First-principles data

Ta4CN3 in P-3m1; GGA-PBEsol; volumetric mass density 14.95 g/cm³; mean nearest-neighbor separation 2.182 Å; cell length a 3.047 Å; lattice parameter c 10.74 Å; average Ta-site bond length (6 nearest neighbors) 2.214 Å
Ba2PdO3 in Immm, +3% biaxial strain in the (001) plane; r²SCAN; cell length a 3.959 Å; unit cell dimension b 4.227 Å; lattice parameter c 13.09 Å; volumetric mass density 6.504 g/cm³; mean nearest-neighbor separation 2.241 Å; shortest Pd–X distance (X in the first shell) 2.047 Å; vs expt.: Ba2PdO3 (Immm): a = 3.836, b = 4.08, c = 13.335 Å (powder X-ray diffraction, on the paper's own axes)
E-phase TiNiSi, at 9 GPa; GGA-PBE; density of states N(E) averaged over approximately EF ± 0.4 eV 0.515 states/eV per atom
HfSnO4 in Cmmm; MACE-MPA-0 (machine-learned potential); Voigt–Reuss–Hill shear modulus 92.77 GPa; Hill-averaged Young's modulus 238.8 GPa